{"formula": "wurtzite beryllium oxide", "case": "+2% biaxial strain in the (10-10) plane, other dimensions held", "xc": "GGA-PBEsol", "strain energy per atom [meV per atom]": 8.522, "average of the two in-plane principal stresses (tension taken as positive) [GPa]": 10.02}
{"formula": "SnPtTa6", "sg": "Pm-3", "xc": "SevenNet-0 (machine-learned potential)", "longitudinal sound velocity vl (polycrystalline) [km s⁻¹]": 4.158, "isotropic aggregate VS [km s⁻¹]": 1.813, "ΘD (elastic) [K]": 231.3}
{"formula": "AgYSe2", "sg": "C2/m", "xc": "GGA-PBEsol", "heat of formation [eV atom⁻¹]": -1.21}
{"formula": "CuV2CS2", "sg": "P3m1", "xc": "PET-OMAD-S (machine-learned potential)", "second-order elastic constant C44 [GPa]": 52.19, "VRH Poisson's ratio": 0.319, "longitudinal sound velocity vl (polycrystalline) [km s⁻¹]": 6.848, "isotropic aggregate VS [km s⁻¹]": 3.529, "ΘD (elastic) [K]": 508.5}
{"formula": "SnZrF6", "sg": "Fm-3m", "experiment": "SnZrF6 (P2/c): volume = 13.83 Å³/atom (295 K, diffraction)", "xc": "r²SCAN", "volume per atom [A^3/atom]": 21.5}
{"formula": "SnZr2S2Se4", "sg": "P3m1", "case": "+1.2% uniaxial strain along [11-20]", "xc": "r2SCAN+D3(BJ)", "remark": "without LO-TO splitting", "highest optical phonon frequency at Γ [1/cm]": 324}
{"formula": "Sn2HfS6", "sg": "R-3", "case": "at 1 GPa", "xc": "r2SCAN+D3(BJ)", "volumetric change [%]": -3.250}
{"formula": "Ta3NbNi2", "sg": "Fmm2", "xc": "DFT-LDA", "remark": "doubtful: it includes the strain energy of another functional's geometry", "ΔE_mix vs. I4/mcm Ta2Ni and I4/mcm Nb2Ni [meV per atom]": 0.522}